DFT results

Measurements on ZnSe (P63mc) find a band gap of 2.87 eV (at 15 K, by transmission spectroscopy, on a single crystal). Within HSE06, wurtzite ZnSe [P63mc] is found to have a calculated least direct gap of 2.46 eV.
Gd2OSeF2 [P63/m] was studied in HSE06, where its calculated least direct gap equals 3.77 eV and its calculated band gap with spin-orbit coupling equals 3.54 eV.